## tetragonal AuZnAs (P4/nmm, no. 129)
r2SCAN meta-GGA results
mean atomic volume: 19.4 Å^3/atom

## tetragonal dimercury diiodide (I4/mmm, no. 139), under 0.5 GPa
rev-vdW-DF2 results
calculated lowest direct band-gap energy E_dir: 1.560 eV

## tetragonal LuScRh2Te2 (P-4m2, no. 115)
HSE06 hybrid DFT results
remark: doubtful: it includes the strain energy of another functional's geometry
formation energy: -1.35 eV per atom

## monoclinic C16H12S2 (P2_1, no. 4)
r2SCAN+D3(BJ) results
remark: doubtful: the cell isn't fully relaxed
calculated lowest direct band-gap energy E_dir: 2.876 eV

## rhombohedral In7PAs4Sb2 (R3m, no. 160), under biaxial strain of +4.5% in the (10-10) plane, other dimensions fixed
r2SCAN meta-GGA results
strain energy per atom: 42.93 meV per atom
mean in-plane stress (negative in compression): 4.629 GPa

## Heusler NbCo2Al (Fm-3m, no. 225)
AM05+SOC results
density of states N(E) averaged over approximately EF ± 0.2 eV: 0.476 states/eV per atom
largest on-site spin moment: 0.981 Bohr magnetons
maximum magnitude of the site-projected orbital moment: 0.036 Bohr magnetons
experimental value: ordered moment = 0.67 μB (for Co)

## Ti4O5 (I4/m)
r2SCAN meta-GGA results
mean atomic volume: 10.1 Å^3/atom

## tetragonal Ca3SnO5 (I4/mcm, no. 140)
DFT-LDA results
mean atomic volume: 13.1 Å^3/atom